Formula & Symmetry & Case & Theory & Remark & Result & measured \\
\hline
CsTlSe & P4/nmm & - & G0W0 with spin-orbit coupling & - & calculated energy gap 1.97 eV & - \\
orthorhombic GeMnNi & - & - & DFT-r2SCAN & - & formation enthalpy -0.32 eV/atom & - \\
BaNi2P2 & I4/mmm & - & DFT-r2SCAN & - & formation enthalpy -0.89 eV/atom & - \\
InSbZr22 & P-6m2 & NM calculation & DFT-r2SCAN & - & D_calc 6.71 g/cm^3; crystal binding energy relative to isolated atoms 5.52 eV/atom; D(EF) 0.787 per eV per atom & - \\
LaMn2O8Sr3 & Amm2 & - & DFT-r2SCAN & - & bulk modulus B0 144 GPa & - \\
ordered Mg0.2Zn0.8O & I-4m2 & - & DFT-HSE06 & - & calculated minimum direct band gap 2.83 eV & Mg0.2Zn0.8O (alloy, Fm-3m): smallest direct gap 4.73 eV (film, abstract says band gap) \\
CsRuS2 & C2/c & (010)-oriented surface & DFT-r2SCAN & - & surface energy γ 0.13 J m⁻² & - \\
Zr3NiGe3 & C2/m & (113) surface, no spin & DFT-r2SCAN & - & work function φ 4.34 eV & - \\
Ge4Sc2Ti3 & Pnma & (100)-oriented surface & DFT-r2SCAN & - & surface energy γ 1.67 J m⁻² & - \\
MnPd6Sb & P4/mmm & - & DFT-r2SCAN & - & formation enthalpy -0.39 eV/atom & - \\
Co4Ga3Ge & P4/mmm & - & DFT-r2SCAN & - & mean atomic volume 11.7 Å³/atom & - \\
Cu2CdGeTe2Se2 & C2 & - & r2SCAN+rVV10 & - & formation enthalpy -0.29 eV/atom & - \\
In3O2Y6 & I4/mmm & - & r2SCAN+rVV10 & - & formation enthalpy -1.51 eV/atom & - \\
In15WSe16S8 & Cm & - & r2SCAN+rVV10 & - & mean atomic volume 32.3 Å³/atom & - \\
Ag4Cu3 & I4/mmm & - & DFT-r2SCAN & - & formation enthalpy 0.05 eV/atom & - \\
Sr2Ni9Sn & Cmmm & (010) surface & DFT-r2SCAN & - & surface energy γ 1.25 J m⁻² & - \\
Al5CoMn & P4/mmm & (001)-oriented surface, slab: large & DFT-r2SCAN & - & r2SCAN-calculated chlorine adsorption energy ΔE_Cl -1.86 eV & - \\
C15 ZrFe2 & Fd-3m & (210) surface & DFT-r2SCAN & - & surface energy γ 2.51 J m⁻² & - \\
Te8V5 & C2/m & - & r2SCAN+rVV10 & - & net magnetization 0.00 μ_B/atom & - \\
BSc3Tl & Pm-3m & - & DFT-PBEsol & - & bulk modulus B0 82 GPa & - \\
Ge3O12Sb4 & I-43d & - & DFT-r2SCAN & - & calculated minimum direct band gap 4.03 eV & - \\
AuGe4 & Ccce & - & DFT-r2SCAN & - & formation enthalpy 0.28 eV/atom & - \\
GeTe2 & I-42d & neutral Te vacancy defect (VTe), tellurium-rich environment & r2SCAN+rVV10 & - & formation energy 1.15 eV & - \\
Ge4Hf4Ni & C2/m & - & DFT-PBEsol & - & formation enthalpy -0.72 eV/atom & - \\
PtSi64 & R-3m & interstitial Fe & the study of a defect in HSE06 (with r2SCAN's lattice and size correction) & - & donor level below the CBM (HSE06) 0.60 eV; HSE06 depth of the defect's deepest level from the nearer band edge 0.24 eV & - \\
C3Sc4 & I-43d & NM calculation & DFT-r2SCAN & - & formation enthalpy -0.64 eV/atom & - \\
NaNbO6W & Imma & - & DFT-HSE06 & - & calculated energy gap 4.19 eV & - \\
Dy3Ni4Sn4 & Immm & - & DFT-r2SCAN & - & shear modulus G 50 GPa; modulus of elasticity in tension 129 GPa & - \\
AgCd2InS4 & I-42m & - & DFT-HSE06 & - & calculated minimum direct band gap 1.77 eV; calculated SOC-corrected band gap 1.76 eV; D_calc 4.76 g/cm^3; energy above the convex hull of competing phases 1 meV atom⁻¹ & - \\
CuO48W7Y16 & P1 & - & DFT-r2SCAN & the magnetic order is undecided & maximum on-site magnetic moment 0.51 Bohr magnetons; saturation magnetization 0.01 T; E(lowest non-FM order) − E(FM) 0.0 meV per magnetic atom & - \\
CrFO & Pmmn & - & r2SCAN+U+rVV10 & - & formation enthalpy -2.64 eV/atom & - \\
CrCu2Se4 & P-42m & - & r2SCAN+rVV10 & - & shear modulus G 16 GPa; modulus of elasticity in tension 40 GPa & - \\